Computed values

Calculations on Ta₂N in #162 with DFT (r2SCAN) yield a net spin moment of 0.0 μB/atom.

Calculations on the (210) facet of MgPd₃B in #221 with DFT (r2SCAN) yield a surface energy γ of 1.4 J/m2.

Calculations on a neutral vacant Se site (Va_Se) in NaY₂GaSe₄ in #12 (Se-rich) with r2SCAN+rVV10 yield a defect formation energy of 4.5 eV.

With DFT (r2SCAN), we obtain for GdNiAs in P-6m2 an elongation of the equilibrium crystal habit of 1, a flatness of the Wulff construction of 1.11, a surface energy weighted by Wulff facet area fractions of 1.29 J/m2, a formation energy of a 5 nm nanoparticle of -0.938 eV per atom, a Wulff shape sphericity Ψ of 0.92 and an A({0001})/A_total from the Wulff construction of 0.0 %.

Calculations on Si(111) terminated with 2/3 F and 1/3 N under −1.2% strain with VASP (PBE) (remark: counted from the hydrogen-terminated face) yield a surface stress change of 6.41 N/m.

Calculations on SmPdZn in #189 with DFT (r2SCAN) (remark: 4f moments left out) yield a net spin moment of 0.0 μB/atom.

Calculations on LaIr in #63 with DFT (PBE) yield a net spin moment of 0.0 μB/atom.

With r2SCAN+rVV10, we obtain for Hf₂P₃S in #129 a heat of formation of -1.2 eV per atom.

Calculations on WS₂ containing 10^19.8 Nb atoms/cm³, grown at 1100 °C and anion richness 0.65 (0 = anion-poor, 1 = anion-rich) with our DFT code (r2SCAN) (remark: in holes, at the solubility limit) yield a log10 of the doping limit in cm⁻³ of 20.78.

Calculations on Bi₇CdO₆Cl₁₁ in #2 with DFT (r2SCAN) yield a crystal density of 6.14 g/cm³, a formation energy with respect to competing phases of 44 meV per atom and a cohesive energy of the solid of 3.26 eV per atom.

Calculations on LiGaO2 in I41/amd with DFT (r2SCAN) yield a V/N of 9 Å³ per atom. In experiments on LiGaO2 (Pna21), the volume is 10.75 Å³/atom (diffraction).

With HSE06+D3, we obtain for monoclinic ScOF a heat of formation of -4.0 eV per atom.